Zn4Be12Se15 [I-43m] by r²SCAN+rVV10 => calculated band gap 2.7 eV
Ca<sub>9</sub>Pt<sub>6</sub>H [R-3] by r2SCAN => calculated band gap 0.0 eV
scandium digermanide (ScGe<sub>2</sub>) [Cmcm] by r2SCAN => calculated band gap 0.0 eV [expt.: band gap = 0 eV (a metal, no gap)]
Ca3PN [Pnma], start: r²SCAN by GW (G0W0@r²SCAN) => calculated band gap 2.5 eV
GdSnI<sub>8</sub>O<sub>23</sub>F [P1] by r2SCAN => calculated band gap 3.1 eV
SrSn<sub>3</sub>F<sub>12</sub> [C2] by HSE06 => calculated band gap 5.0 eV
Ag16CdIn15Se16S15I [P1] by HSEsol => calculated band gap 1.1 eV
lithium titanyl arsenate (LiTiO(AsO<sub>4</sub>)) [P2<sub>1</sub>/c] by HSE06 => calculated band gap 4.8 eV